K2CdZnP2 (No. 187) by DFT-LDA -> mean atomic volume 24 Å³ per atom
Ge4SSe7 (No. 156), lattice fixed to that of Sn4SSe7 by rVV10 -> calculated bandgap energy 0.0 eV
C15 Laves phase TaV2 by r2SCAN meta-GGA -> a-axis lattice constant 7.101 Å, density ρ 10.49 g/cc, mean distance to the closest neighbouring atom 2.655 Å, avg. distance from V to its 6 NNs 2.510 Å [experimental value: a = 7.16 Å (diffraction)]
Be5Ti (P6/mmm) by HISS -> bulk modulus K 136 GPa